Simulation summary

crystal, symmetry, system, experiment, theory, remark, result
Cs3AuGe4, Pmmn, -, -, GGA-PBEsol, -, E_f -0.30 eV per atom
SnIrSe, P21/c, "(010) surface, film 9.5 angstroms in thickness", -, optB86b-vdW, doubtful: it includes the strain energy of another functional's geometry, E_surf 1.35 J m-2
WUC2, Pnma, "rhenium at the tungsten position, 25% Re substitution", -, GGA-PBEsol, -, density of electronic states g(E) within roughly 0.4 eV on either side of the Fermi level 0.977 states/eV per atom
Ta3C2, R-3m, -, -, r²SCAN+D3(BJ)-ATM, -, density of electronic states g(E) within roughly 0.4 eV on either side of the Fermi level 0.311 states/eV per atom
Cu3Au, Pmmm, "neutral copper vacancy (next to 2 Au and 10 Cu), 32-atom simulation cell", -, GGA-PBEsol, -, density of electronic states g(E) within roughly 0.4 eV on either side of the Fermi level 0.299 states/eV per atom
Hf2Sc7, P-31m, -, -, GGA-PBEsol, -, density of electronic states g(E) within roughly 0.4 eV on either side of the Fermi level 1.537 states/eV per atom
vanadyl phosphate, P4/nmm, "ultrathin sheet, layer count 2", -, optB86b-vdW, -, E_vac − E_VBM 7.78 eV
ReSSe, I-4m2, "arsenic at the sulfur position, 1 out of 8", "undoped ReSSe (alloy, P-1): optical gap 1.39 eV (exciton peak in optical absorption)", GGA-PBEsol, -, calculated maximum bandgap in the neighbourhood of the Fermi energy 0.342 eV; calculated occupied-unoccupied gap 0.000 eV
In6Ga2As5Sb3, Pm, "Te substituting for As (site 3 of 5), 1 in 10", -, r²SCAN, -, ΔE_sub 0.34 eV
Sn6GeO8, P63mc, "neutral germanium interstitial, 30-atom simulation cell", -, r²SCANh, -, calculated maximum bandgap in the neighbourhood of the Fermi energy 1.542 eV
Zn2AuMg5, Fmmm, "neutral gold interstitial, 32-atom simulation cell", -, GGA-PBEsol, -, density of electronic states g(E) within roughly 0.4 eV on either side of the Fermi level 0.317 states/eV per atom
Al3Fe2Ru, P4/mmm, "neutral iron-on-ruthenium antisite, 24-atom simulation cell", -, AM05, -, density of electronic states g(E) within roughly 0.4 eV on either side of the Fermi level 0.921 states/eV per atom; spin polarisation of the electronic states near the Fermi level -52.13 %; cell spin magnetic moment 12.6 Bohr magnetons; highest spin moment of any atom 1.644 Bohr magnetons